Computed values

Calculations on SrMnO3 (R-3m) with HSE06 hybrid DFT yield a largest atomic magnetic moment of 2.52 Bohr magnetons, a μ0M of 0.00 T and a lowest energy among non-FM spin configurations, referenced to FM of -88 meV per magnetic atom. Experiment gives SrMnO3 (cubic, Pm-3m) an ordered moment of 2.6 μB (for Mn, 77 K). With r²SCAN+U, we obtain for Ba4Mn3Ga(P2O7)4 (P1) (remark: the magnetic order is undecided) a net magnetic moment μ of 0.14 μ_B/atom. Calculations on TlInS2 (C2/c) (carriers: holes) with HSE06 with spin-orbit coupling where it matters, at 300 K yield a HSE06 hole DOS mass of 0.47 m_0. Calculations on Zn2InAsTe2 (P3m1) with r²SCAN+rVV10 yield a net magnetic moment μ of 0.00 μ_B/atom. With r2SCAN meta-GGA, we obtain for BiAl40N39 (Cm) a shear modulus G of 123 GPa and an elastic modulus of 305 GPa. With r2SCAN meta-GGA, we obtain for ilmenite NaSbO3 (element: Na) a binding energy of the most weakly bound Na atom of 5.88 eV, a voltage to remove the most loosely bound sodium atom of 5.88 V, a decrease in cell volume on removing the least strongly bound Na atom of -4.5 Å^3, a ΔM_tot of the cell on removal of one Na atom of 1 Bohr magnetons and a V_onset for Na extraction of 5.88 V. With r²SCAN+rVV10, we obtain for the ordered Ge0.75Si0.25 (10-13) surface (P3m1) (remark: may be polar) a surface energy γ of 1.43 J/m^2. With r2SCAN meta-GGA, we obtain for Ba2Ta2O7 (Cmcm) a calculated density of 7.64 g/cc, an energy relative to the most stable decomposition products of 14 meV per atom and an E_coh of 6.92 eV per atom. With HSE06 hybrid DFT, we obtain for Ba4Zr3O8Se2 (I4/mmm) a calculated band gap of 2.50 eV. Calculations on the point defect F_O in Na15Mg4Al7Sn4O30 (C2) with the study of a defect (r²SCAN, against HSE06's band edges) yield a ΔHf of the defect at EF = E_VBM + Eg/2 in its most favorable growth limit of 0.51 eV. Calculations on Y2Si2O7 (C2) with r²SCAN+rVV10 yield a shear modulus G of 52 GPa and an elastic modulus of 136 GPa. As measured, Y2Si2O7 (C2/m) has a shear modulus of 65 GPa. As measured, Y2Si2O7 (beta (type C), C2/m) has a Young's modulus of 188 GPa (ceramic, 300 K, nanoindentation). With r2SCAN meta-GGA, we obtain for a neutral Se vacancy in PdSe (P42/mbc) (Se-rich) an E_form of 2.69 eV. With r2SCAN meta-GGA, we obtain for Ca16La7ZnSb8O48 (P1) a ΔEf of -2.76 eV per atom. With GGA-PBEsol, we obtain for Ni3Cu2 (C2/m) a calculated band gap of 0.00 eV. Calculations on GaSb with r²SCAN+rVV10 yield a calculated density of 5.58 g/cc, an energy relative to the most stable decomposition products of -204 meV per atom and an E_coh of 3.11 eV per atom. As measured, it has a density of 5.65 g/cm³ (zinc blende) and a cohesive energy of 139 kcal/mol (four-coordinate structure). Calculations on ScHf8Sn3B12 (P-3m1) with r2SCAN meta-GGA yield a cell volume per atom of 13.1 Å^3/atom. With G0W0 from r²SCAN, we obtain for Be7C2N2 (Fd-3m) a calculated Eg^dir (G0W0+SOC) of 2.78 eV and a calculated G₀W₀+SOC gap difference Eg(direct) − Eg(fundamental) of 0.00 eV. With r²SCAN+rVV10, we obtain for HgGaS2Cl (Pmn21) an energy relative to the most stable decomposition products of 28 meV per atom. Calculations on n = 3 Ruddlesden–Popper Sr4Ti3O10 with HSE06 hybrid DFT yield a ΔEf of -3.23 eV per atom. Calculations on Li6TeS2 (P-31m) with HSE06 hybrid DFT yield a calculated band gap of 3.34 eV. Calculations on the (101) surface of AcSn3 (I4/mmm) with r2SCAN meta-GGA yield a surface energy γ of 0.56 J/m^2. Calculations on cubic perovskite BaCrO3 (Pm-3m) with r2SCAN meta-GGA yield a ΔEf of -2.58 eV per atom. With r2SCAN meta-GGA, we obtain for the CaRhH3 (100) surface (Pm-3m) a work function φ of 1.88 eV. With GGA-PBEsol, we obtain for Zn12As7Te2 (C2/m) a cell volume per atom of 21.4 Å^3/atom.